HSE06+BSE predicts that rhombohedral ScY<sub>3</sub>O<sub>6</sub> in R3 has a lowest direct exciton binding energy of 0.796 eV, an E<sub>X</sub> (lowest bright state) of 5.591 eV and a n<sub>BSE</sub>(589 nm) of 2.089.

SCAN+rVV10 predicts that rhombohedral NiPtTi<sub>2</sub>Si<sub>2</sub> in R3m has a mean atomic volume of 15.3 Å³ per atom.

PET-OMat-S (machine-learned potential) gives cubic strontium hexaboride in Pm-3m (-2.25% strain applied along the [110] axis) a wavenumber of the lowest-lying optical phonon at the Brillouin zone centre (negative if imaginary) of 143.5 1/cm.

r²SCAN gives tetragonal SnRb<sub>2</sub>Br<sub>2</sub>I<sub>2</sub> in I4/mmm an elastic tensor component C<sub>13</sub> of 5.82 GPa, an elastic tensor component C<sub>33</sub> of 26.25 GPa, an elastic tensor component C<sub>44</sub> of 3.06 GPa, a Poisson's ratio ν<sub>H</sub> in the Hill approximation of 0.316, a polycrystalline longitudinal elastic wave velocity v<sub>l</sub> of 2.467 km/s and a transverse wave speed c<sub>T</sub> in a polycrystalline solid of 1.280 km/s.

mBJ gives double perovskite Ba2YSbO6 in Fm-3m (+4.5% shear strain between [110] and [001]) (remark: doubtful) a CBM effective mass of 0.53 m_0.

GGA-PBEsol predicts that HfPdNiAl in F-43m has an electronic density of states near the Fermi level (within about 0.2 eV) of 0.651 states/eV per atom and a mean carrier speed at the Fermi energy of 4.186 10⁵ m/s.

r²SCAN gives cubic ZrO2 in Fm-3m (remark: without LO-TO splitting) a highest phonon wavenumber at q = 0 (without LO–TO splitting) of 575 1/cm. Experimentally, ZrO2 (monoclinic, P21/c) has a highest zone-centre phonon of 753 cm⁻¹ (powder, Raman spectroscopy).

rVV10 predicts that C2H8ClN5O in P-1 (-4.5% uniaxial strain along [001]) (remark: doubtful: the cell isn't fully relaxed) has a mean atomic volume of 9.4 Å³ per atom. Measurements on unstrained C2H8ClN5O (P-1) find a volume of 9.67 Å³/atom (120 K, diffraction).

r2SCAN+SOC gives tetragonal GaIn<sub>2</sub>BP<sub>4</sub> in I-42m a ΔE<sub>f</sub> of -0.26 eV/atom.

r²SCAN gives Ta2W2Ir in I4/mmm a theoretical band gap of 0.00 eV.

LDA predicts that rhombohedral B<sub>2</sub>AsBi in R3m (in the B<sub>2</sub>AsSb lattice) (remark: doubtful: the gap is so narrow that the bands may be crossed or inverted) has a theoretical band gap of 0.08 eV.

GGA-PBEsol gives MnFe4 in C2/m (+1.2% biaxial strain in the (001) plane) an electronic density of states near the Fermi level (within about 0.2 eV) of 0.932 states/eV per atom, a spin polarization around the Fermi energy of 42.26 %, a maximum local spin moment of 2.223 Bohr magnetons, an energy difference ΔE with respect to the unstrained lattice of 4.027 meV/atom and a mean biaxial stress (tension positive) of 5.236 GPa.

SevenNet-0 (machine-learned potential) predicts that tetragonal PdAu<sub>3</sub> in I4/mmm has a mean atomic volume of 17.4 Å³ per atom.

rev-vdW-DF2 gives monoclinic Pt<sub>2</sub>WS<sub>3</sub>Se<sub>3</sub> in Cm an electronic density of states near the Fermi level (within about 0.2 eV) of 0.420 states/eV per atom.

GLLB-SC gives PbMg2Se2Te in Immm a hole conductivity effective mass (directional harmonic mean) of 0.164 m_0.

GGA-PBEsol predicts that GaAsS4 in I-4 has a density of 3.247 g cm⁻³, an average nearest-neighbor distance of 2.206 Å, an a-axis length of 5.547 Å, a unit cell dimension c of 9.070 Å and a mean bond length between the Ga site and its 4 nearest neighbours of 2.288 Å.

HSE predicts that monoclinic La<sub>2</sub>C<sub>2</sub>As<sub>4</sub>ClF in Pm has a density of 4.293 g cm⁻³, an average nearest-neighbor distance of 2.102 Å, an a-axis length of 6.207 Å, a unit cell dimension b of 5.066 Å, a unit cell dimension c of 8.093 Å and a conventional-cell β of 94.38 °.

vdW-DF-cx gives rhombohedral LaFI<sub>2</sub> in R3m (remark: without LO-TO splitting) a highest phonon wavenumber at q = 0 (without LO–TO splitting) of 269 1/cm.

MACE-MPA-0 (machine-learned potential) predicts that monoclinic VNa<sub>2</sub>S<sub>2</sub>F in C2/m has a mean atomic volume of 16.8 Å³ per atom.

PET-MAD-S 1.6 (machine-learned potential) gives trigonal GaBN<sub>2</sub> in P3m1 a Hill-averaged shear modulus G<sub>H</sub> of 130.7 GPa, a polycrystalline Young's modulus (Hill) of 335.1 GPa, an elastic tensor component C<sub>11</sub> of 403.6 GPa, an elastic tensor component C<sub>12</sub> of 175.7 GPa, an elastic tensor component C<sub>13</sub> of 121.5 GPa and an elastic tensor component C<sub>33</sub> of 700.6 GPa.

vdW-DF-cx predicts that rhombohedral Zn<sub>4</sub>HgS<sub>2</sub>Se<sub>3</sub> in R3m has a CBM effective mass of 0.09 m_0.

PET-OMat-S (machine-learned potential) predicts that monoclinic Ba<sub>4</sub>Se<sub>3</sub> in C2/m (in the Sr<sub>4</sub>Se<sub>3</sub> lattice) has a Hill-averaged shear modulus G<sub>H</sub> of 12.12 GPa, a polycrystalline Young's modulus (Hill) of 33.04 GPa, a Poisson's ratio ν<sub>H</sub> in the Hill approximation of 0.364, a polycrystalline longitudinal elastic wave velocity v<sub>l</sub> of 3.272 km/s, a transverse wave speed c<sub>T</sub> in a polycrystalline solid of 1.515 km/s and a θ<sub>D</sub> from the mean sound velocity of 154.8 K.

rev-vdW-DF2 gives hexagonal Mo<sub>2</sub>NbSe<sub>4</sub>Te<sub>2</sub> in P-6m2 a ΔE<sub>f</sub> of -0.54 eV/atom.

r²SCAN predicts that CaRuC in P4/nmm (at 1.5 GPa) has an a-axis length of 3.737 Å, a unit cell dimension c of 7.961 Å, a density of 4.575 g cm⁻³, an average nearest-neighbor distance of 2.386 Å, a minimum distance from Ca to its nearest neighbors of 3.030 Å and a longest Ca bond length in the first coordination shell of 3.262 Å.

PET-MAD-S 1.6 (machine-learned potential) predicts that hexagonal CaAs in P6<sub>3</sub>/mmc (starting model isostructural with NiAs) has a total energy with respect to the P-62m structure of 320.4 meV/atom.

r²SCAN gives orthorhombic CuGe<sub>2</sub>As<sub>3</sub> in Imm2 a ΔE<sub>f</sub> of -0.07 eV/atom.

GGA-PBEsol predicts that monoclinic CoRh<sub>2</sub> in C2/m (-1.5% strain applied along the [010] axis) (remark: doubtful) has a net spin moment of 0.81 Bohr magnetons per atom.

MACE-MPA-0 (machine-learned potential) predicts that tetragonal Cd<sub>2</sub>ZnRh<sub>4</sub>Fe in P4/mmm (remark: not the ground state) has a wavenumber of the lowest-lying optical phonon at the Brillouin zone centre (negative if imaginary) of 52.71 1/cm.

HSE predicts that Cs2LiGaF6 in Fm-3m has a mean atomic volume of 15.9 Å³ per atom. In experiments on Cs2LiGaF6 (P-3m1), the volume is 17.20 Å³/atom (diffraction).

LDA predicts that triclinic C<sub>10</sub>H<sub>12</sub>N<sub>2</sub>O<sub>8</sub>S<sub>2</sub> in P-1 (remark: doubtful: it includes the strain energy of another functional's geometry) has a ΔE<sub>f</sub> of -0.55 eV/atom.

PBEsol+DMFT gives tetragonal In<sub>2</sub>PdF<sub>5</sub> in P4/mmm ((001) plane strained biaxially by +2%, remaining dimensions unchanged) a largest screened d-shell local moment in the paramagnetic phase of 1.658 Bohr magnetons and a largest unscreened (instantaneous) d-shell local moment of 1.739 Bohr magnetons.

GGA-PBEsol predicts that trigonal AlRuCo<sub>7</sub>Ta<sub>3</sub> in P3m1 has a net spin moment of 0.16 Bohr magnetons per atom.